C8H4FN3O3 (P-1): theory against experiment

Volume. Calculations give 9.86 Å³/atom with r2SCAN+rVV10. Experiment gives 10.57 Å³/atom (293 K, diffraction).